Computed values

- Lu₂NpSc₂Pt₅ (Cmcm): r²SCAN atomic volume 20.4 Å3/atom
- Y3Ru2Si3 (Cmcm): r²SCAN net spin moment 0.00 μ_B/atom
- KIOF4 (P4/n): r²SCAN atomic volume 16.6 Å3/atom
- Rb2NaMn3F12 (P-1): r2SCAN+U crystallographic density Dx 3.61 g/cm^3, decomposition energy (negative if stable) -4 meV atom⁻¹
- Mn₂V₃O₈ (C2/m): r²SCAN atomic volume 10.7 Å3/atom
- Co₃V₂O₉ (P-1): r²SCAN crystallographic density Dx 4.32 g/cm^3, decomposition energy (negative if stable) 99 meV atom⁻¹, crystal binding energy relative to isolated atoms 5.32 eV/atom
- ScVCo₂Sb₂ (I-42d): PBE calculated electronic band gap 0.69 eV
- BaBiAlS₄ (P2₁/c): r2SCAN+rVV10 atomic volume 26.3 Å3/atom
- Sr₂LuTaO₆ (R-3): r2SCAN+rVV10 E_f -3.54 eV/atom
- Ni₂VSe₄ (C2/m): r²SCAN crystallographic density Dx 6.39 g/cm^3, decomposition energy (negative if stable) 41 meV atom⁻¹, crystal binding energy relative to isolated atoms 3.99 eV/atom, DOS at EF 0.35 per eV per atom
- CeB₄ (P4/mbm), spin polarisation off: r²SCAN atomic volume 10.5 Å3/atom [experiment: CeB4 (P4/mbm): volume = 10.64 Å³/atom (diffraction)]
- CoBe₃ (I4/mmm): r²SCAN largest atom-resolved magnetic moment 1.07 μ_B, volume magnetization μ0M 0.35 T, unsigned degree of spin polarisation at EF 99 %, magnetic energy difference ΔE = E_other − EFM (lowest-energy other order) 13 meV per magnetic atom
- Tl₂Sn₃Te₁₀ (I422): r²SCAN net spin moment 0.00 μ_B/atom
- Li₂VIO₇ (P-1): r2SCAN+U E_f -1.55 eV/atom
- L10 FeNi (P4/mmm): r²SCAN incompressibility 196 GPa
- AgCuBr₂ (P4/nmm): r2SCAN+rVV10 net spin moment 0.00 μ_B/atom
- TlLuSn₂S₄ (Cmmm): r2SCAN+rVV10 atomic volume 24.4 Å3/atom
- Tm2WO6 (P42/mnm): PBE crystallographic density Dx 8.56 g/cm^3, decomposition energy (negative if stable) 61 meV atom⁻¹
- HoB₄ (P4/mbm): PBE E_f -0.59 eV/atom
- BeMnO₂ (I-42d): r²SCAN net spin moment 0.00 μ_B/atom
- MgCrO₃ (Pc): r2SCAN+U+rVV10 (remark: the magnetic order is undecided) largest atom-resolved magnetic moment 1.70 μ_B, volume magnetization μ0M 0.49 T, magnetic energy difference ΔE = E_other − EFM (lowest-energy other order) 0.7 meV per magnetic atom
- Hf₂Nb₇B₂C₉ (Cmmm): r²SCAN net spin moment 0.00 μ_B/atom
- AgAuS (Pnma): r2SCAN+rVV10 net spin moment 0.00 μ_B/atom
- ThCr2Si2-type LaIr₂Si₂: r²SCAN crystallographic density Dx 10.62 g/cm^3, decomposition energy (negative if stable) 175 meV atom⁻¹, crystal binding energy relative to isolated atoms 6.45 eV/atom, DOS at EF 0.58 per eV per atom